Simulation summary

2H-tungsten diselenide was studied in optB86b-vdW (remark: without LO-TO splitting), where its highest zone-center phonon frequency equals 301 cm⁻¹. When it is measured, the highest zone-centre phonon is 310 cm⁻¹ (resonant Raman scattering). Within MS2, alpha-gallium nitride (remark: without LO-TO splitting) is found to have a highest zone-center phonon frequency of 684 cm⁻¹. Measurements on it find a highest zone-centre phonon of 692 cm⁻¹ (300 K, inelastic x-ray scattering). Within MS2, B1 rubidium bromide (remark: without LO-TO splitting) is found to have a highest zone-center phonon frequency of 85 cm⁻¹. As measured, RbBr (Fm-3m) has a highest zone-centre phonon of 88 cm⁻¹ (film, far-infrared transmission). Cs2AgBiBr6 (space group Fm-3m) was studied in PBE0 (remark: without LO-TO splitting), where its highest zone-center phonon frequency equals 173 cm⁻¹. As measured, it has a highest zone-centre phonon of 175 cm⁻¹ (single crystal, Raman spectroscopy at 532 nm). barium orthovanadate (space group No. 166) was studied in BLYP (remark: without LO-TO splitting), where its highest zone-center phonon frequency equals 827 cm⁻¹. B2 thallium chloride was studied in r2SCAN-L (remark: without LO-TO splitting), where its highest zone-center phonon frequency equals 49 cm⁻¹. Measurements on it find a zone-centre TO phonon of 63 cm⁻¹ (infrared reflectivity oscillator fit). SrFe2As2 (space group I4/mmm) was studied in optB88-vdW (remark: without LO-TO splitting), where its highest zone-center phonon frequency equals 282 cm⁻¹. Measurements on it find a highest zone-centre phonon of 264 cm⁻¹ (tetragonal ThCr2Si2 type, 300 K, polarized Raman scattering). Within B3LYP, zinc aluminate spinel (remark: without LO-TO splitting) is found to have a highest zone-center phonon frequency of 774 cm⁻¹. Experiment gives it a highest zone-centre phonon of 758 cm⁻¹ (single crystal, Raman).